First-principles data

Hf3O8Sn (P-43m, #215), at 10 GPa / DFT-LDA / electron band mass 0.99 m_0
Ag2AuPd (Pmm2, #25), -2% biaxial strain in the (001) plane / GGA-PBEsol (remark: doubtful: the k-mesh, or the interpolation on it, may be too coarse) / DOS within ~0.2 eV of EF 0.300 states/eV per atom / mean Fermi speed 9.324 10⁵ m/s
Y2CdSe4 (P3m1), at 1.5 GPa / revTPSS / electron band mass 0.77 m_0
CrNbO4 (Cmmm, #65), +0.75% uniaxial strain along [010] / HSE06 hybrid DFT / maximum spin magnetic moment on a single atom 2.466 μ_B
LiBGeO4 (I-4), +1.2% biaxial strain in the (001) plane / GGA-PBEsol / electron band mass 0.59 m_0
As3Sr4 (I-43d, #220) / GGA-PBE (remark: doubtful) / DOS within ~0.4 eV of EF 0.604 states/eV per atom
HfO3Pb (P4mm, #99) / SevenNet-l3i5 (machine-learned potential) / mean atomic volume 14.5 A^3/atom; vs observed: HfO3Pb (Pbam): volume = 14.12 Å³/atom (diffraction)
GaN4Sr2Ta (P4mm, #99) / HSE06@PBE / calculated bandgap energy 2.11 eV
ordered GaP0.5As0.5 (P3m1, #156), on the lattice of In2PAs / HSE06+D3(BJ) / calculated min. direct gap 0.171 eV; vs observed: GaP0.5As0.5 (alloy, F-43m): smallest direct gap = 2.04 eV (polycrystal, 1e+17 carriers per cm³, 300 K, electroreflectance)
HfSiTe (P4/nmm), -3% uniaxial strain along [110] / PBE+D3(BJ) / average transverse strain 1.305 %
BePbSTe (R3m, #160) / HSE06 hybrid DFT / calculated bandgap energy 0.00 eV
AgCuInIr (Pmmm, #47), -1.5% biaxial strain in the (001) plane / vdW-DF-C09 / mean atomic volume 15.4 A^3/atom
ordered TiSi0.5Ge0.5 (P2_1/m, #11), -0.5% biaxial strain in the (001) plane / GGA-PBEsol / maximum first-shell Si–neighbour separation r_max 2.837 Å / strain along the (001) plane normal 0.473 %
6H-SZn, started as P63mc (form 2) / GGA-PBE / ΔEf -0.80 eV atom⁻¹; vs observed: SZn (sphalerite, F-43m): formation enthalpy = -202.9 kJ/mol, or -1.051 eV/atom (298 K)
CoGe6NiRu (C2/c, #15) / MACE-MPA-0 (machine-learned potential) / bulk modulus B0 124 GPa
S2V (P-3m1, #164), on the lattice of SnS2 / GGA-PBEsol / net spin moment 0.35 Bohr magnetons per atom
Br3CsTi (P6_3/mmc, #194), +3% biaxial strain in the (0001) plane / PW91 / DOS within ~0.2 eV of EF 0.505 states/eV per atom / spin polarisation near the Fermi level 78.78 %
K2OsBr6 (Fm-3m) / GGA-PBEsol / lattice parameter a 10.21 Å / crystallographic density Dx 4.672 g/cc / mean NN distance 2.725 Å; vs observed: a = 10.3 Å (K2PtCl6 type)
CdS (P63mc) / HSE06@PBE / calculated bandgap energy 2.06 eV; vs observed: CdS (phase not stated): band gap = 2.4 eV (direct, bulk)
KSn2 (Fd-3m) / GGA-PBEsol / mean atomic volume 30.9 A^3/atom
hexagonal GeO2, +1.5% uniaxial strain along [11-20] / GGA-PBE / mean atomic volume 14.5 A^3/atom; vs observed: unstrained GeO2 (P3121): volume = 13.54 Å³/atom (298 K, diffraction)
AlB5N6 (Cm, #8), -1.2% biaxial strain in the (100) plane / GFN1-xTB (tight binding) / mean atomic volume 6.6 A^3/atom
Ge2HfO8Zr (Pm, #6) / GGA-PBE / electron band mass 0.71 m_0
Ba3CrO9Rh2 (P6_3/mmc, #194) / r2SCAN meta-GGA / maximum spin magnetic moment on a single atom 2.440 μ_B